Simulation summary

| compound | symmetry | system | lab value | theory | remark | result |
|---|---|---|---|---|---|---|
| B2 CoAl | - | - | - | MEAM (force field) | without LO-TO splitting | highest optical phonon frequency at Γ 301 cm-1 |
| MgS | P63mc | - | - | HSE06@PBE | - | calculated E_g^dir 4.642 eV |
| Ti2N2O | Cmc2_1 | - | - | AM05+U | doubtful | harmonic mean of the directional hole effective masses 2.144 m0 |
| SnSiO4 | Ima2 | - | - | r2SCAN | - | mean atomic volume 23.6 Å³ per atom |
| Nb4CN3 | P3m1 | -0.75% biaxial strain in the (0001) plane | - | r2SCAN | - | mean atomic volume 13.5 Å³ per atom |
| PbSn4Se5 | I4/mmm | -0.8% biaxial strain in the (001) plane | - | LAK | - | strain energy 1.431 meV/atom; average in-plane stress (σ_xx + σ_yy)/2 (tensile > 0) -0.940 GPa |
| beta-Sn | - | -0.8% uniaxial strain along [110] | unstrained Sn (I41/amd): volume 27.05 Å³/atom (diffraction) | PET-OMAD-S (machine-learned potential) | - | mean atomic volume 26.7 Å³ per atom |
| Ba3Ti2SnO9 | Amm2 | - | - | HSEsol | - | calculated E_g^dir 3.833 eV |
| Y-Fe-Ga-Bi compound YFe3GaBi | P-6m2 | +3% uniaxial strain along [1-100] | - | PBEsol | - | mean atomic volume 17.3 Å³ per atom |
| TlAlPAs | P3m1 | - | - | PBEsol | - | mean atomic volume 24.8 Å³ per atom |
| InGa2P2As | Cm | - | - | PET-MAD-S 1.6 (machine-learned potential) | - | mean atomic volume 22.8 Å³ per atom |
| Ba3In2O6 (barium indium oxide) | I4/mmm | +2.4% uniaxial strain along [001], other dimensions held | - | PBE | - | strain energy 4.322 meV/atom; longitudinal stress in uniaxial tension (+) or compression (−) 3.128 GPa |
| HfSn3S5Se3 | Pm | - | - | PBE+D3(BJ) | - | theoretical density 5.456 g/cm3; average nearest-neighbor distance ⟨d_NN⟩ 2.602 Å; lattice constant a 6.474 Å; unit-cell parameter b 3.701 Å; length of lattice vector c 11.84 Å; conventional unit cell angle β 91.22 ° |
| GaAlN2 (gallium aluminum nitride) | P3m1 | P3m1 order with 17% unlike pairs | - | PBE | doubtful: it includes the strain energy of another functional's geometry | heat of formation -1.06 eV/atom |
| Sn2Si3 (tin silicide) | Imm2 | - | - | PBE | - | lattice constant a 4.168 Å; unit-cell parameter b 4.208 Å; length of lattice vector c 29.84 Å; theoretical density 4.083 g/cm3; average nearest-neighbor distance ⟨d_NN⟩ 2.536 Å; distance from tin to the closest atom in its first coordination shell 2.596 Å |
| Li4NbZn3O8 | R-3m | - | - | SevenNet-l3i5 (machine-learned potential) | without LO-TO splitting | highest optical phonon frequency at Γ 631 cm-1 |
| Ga2TeSe | P-6m2 | -1.6% uniaxial strain along [1-100] | GaTe0.5Se0.5 (alloy, monoclinic, C2/m): band gap 1.8 eV (nanostructure, photoluminescence) | HSE06@PBE | - | calculated bandgap energy 0.89 eV |
| K2TaBiS6 (potassium tantalum bismuth sulfide) | P4/mmm | - | - | LDA | - | mean atomic volume 25.0 Å³ per atom |
| ReMn5Pt2 | Amm2 | -1.6% uniaxial strain along [001] | - | PBEsol | - | mean atomic volume 12.0 Å³ per atom |
| CsRbZrF6 (cesium rubidium zirconium fluoride) | P-3m1 | -1.5% uniaxial strain along [1-100] | - | PBEsol | - | mean atomic volume 18.2 Å³ per atom |
| CdP2 | I4122 | +4.5% shear strain between [110] and [001] | - | GLLB-SC | - | harmonic mean of the directional hole effective masses 0.547 m0 |
| Si | C2/m | -0.8% biaxial strain in the (001) plane | unstrained Si (diamond, Fd-3m): highest zone-centre phonon 521 cm⁻¹ (Raman scattering) | PET-OMat-S (machine-learned potential) | without LO-TO splitting | highest optical phonon frequency at Γ 526 cm-1 |
| Ga4AsP3 | Amm2 | - | - | AM05 | doubtful: it includes the strain energy of another functional's geometry | heat of formation -0.38 eV/atom |
| TaNbS5 (tantalum niobium sulfide) | Amm2 | at 1.5 GPa | - | optB88-vdW | - | electronic density of states near the Fermi level (within about 0.2 eV) 0.593 states/eV per atom |